Calculated properties

PET-OMat-S (machine-learned potential) run on ISe8V2 (I422, tetragonal) finished: formation energy per atom = -0.4 eV atom⁻¹
MACE-MPA-0 (machine-learned potential) run on zinc blende cadmium monosulfide (remark: doubtful: it includes the strain energy of another functional's geometry) finished: formation energy per atom = -0.6 eV atom⁻¹; vs expt.: formation enthalpy -148 kJ/mol (give or take 0.022, at 298 K, by oxide melt solution calorimetry)